Simulation summary

## Ta3CrSe8, sheet
LDA results
density of electronic states g(E) within roughly 0.4 eV on either side of the Fermi level: 0.379 states/eV per atom
spin polarization near the Fermi level: -9.91 %
highest spin magnetic moment among all atomic sites: 1.585 μB

## orthorhombic PbCsBr3(010) surface, 6.8-Å-thick slab
revTPSS results
remark: doubtful: it includes the strain energy of another functional's geometry
surface formation energy: 0.14 J m⁻²

## AlGa2PAs2 in Pm, monoclinic, Be_Al (next to 3 As and 1 P), 1 out of 4
PBEsol results
lattice constant a: 6.775 Å
b-axis lattice constant: 3.916 Å
unit-cell parameter c: 9.645 Å
mean dopant–neighbour distance over the 4 closest atoms: 2.250 Å
ΔV/V (per-atom volumes): -2.531 %

## MoSSe in P6_3mc, hexagonal, nanosheet, 3L
r2SCAN results
remark: doubtful
electron affinity χ: 3.69 eV

## Fe(111) surface in Fm-3m, cubic, 3.9-Å-thick slab
PW91 results
E_vac − E_F: 3.93 eV
experiment: Fe (Im-3m): work function = 4.81 eV ((111) face)

## Al2In2As2SbP in Pm, monoclinic
PBE results
remark: doubtful
directional harmonic mean hole mass ⟨1/m_h*⟩⁻¹: 0.363 m₀

## Fe3Si(110) surface in Fm-3m, cubic, 3.9-Å-thick slab
LDA results
E_vac − E_F: 5.06 eV

## Ga8Te2SeS5 in P3m1, trigonal
PET-OMat-S+D3(BJ) (machine-learned potential) results
compression modulus: 31 GPa